First-principles data

Formula	Symmetry	System	Method	Remark	Result	measured
GeAs₂STe₃	-	sheet	HSE06@PBE	doubtful: the step to a band edge, which was taken from another method's bands, may not hold here	electron affinity 4.5 eV	-
TiTaNbCo9	Amm2	-	GGA-PBE	-	volume 12 Å³/atom	-
AsScSe₂Te	R3m	-	optB88-vdW	-	theoretical smallest direct gap 0.409 eV	-
hexagonal LiO	P63/mmc	+1.6% uniaxial strain along [11-20], other dimensions held	GGA-PBE	-	static dielectric constant 11	-
Sn₄S₂TeSe	Pm	ε_biax = -1.2% in the (001) plane	rVV10	doubtful	theoretical smallest direct gap 0.765 eV	-
antimony(III) telluride	R3̄m	-	DFT-LDA	-	volume 31 Å³/atom	volume 31.24 Å³/atom (diffraction)
GaAlP₂	P4̄m2	at the lattice parameters of GaAlAs₂	SevenNet-l3i5 (machine-learned potential)	without LO-TO splitting	highest zone-center phonon frequency 343 cm-1	-
BAlNSb	Pmm2	at 9 GPa	GGA-PBEsol	-	longest distance from N to its first shell of neighbours 1.562 Å; change in volume -8.126 %	-
Au2GaAlO4	P-3m1	-	SevenNet-l3i5 (machine-learned potential)	-	bulk modulus 168 GPa	-
GaAs	P63/mmc	-	GGA-PBEsol	-	volume 19 Å³/atom	GaAs (F-43m): volume 22.59 Å³/atom (diffraction)
In₃P₂As	Cc	-	GGA-PBE	-	mean electron effective mass 0.03 m_e	-
Co₃Al	P3̄m1	-1% strain applied along the [112̄0] axis	GGA-PBE	-	mean transverse strain 0.269 %	-
Pb₂BiTaO₆	P4/mmm	-	GGA-PBEsol	-	volume 15 Å³/atom	-
Zr2Se3Te	Cm	+1% biaxial strain in the (100) plane, other dimensions held	PBE+D3(BJ)	-	density of states within about 0.2 eV of the Fermi level 0.124 states/eV per atom; energy relative to the unstrained cell 1.616 meV/atom; mean in-plane stress, positive in tension 1.071 GPa	-
Cs4As3Cl3	Cm	-	DFT-LDA	doubtful	hole mass (harmonic mean over directions) 5.990 m_e	-
CoNiTi₂O₆	R3	+0.5% strain applied along the [0001] axis	MACE-MPA-0 (machine-learned potential)	-	volume 11 Å³/atom	-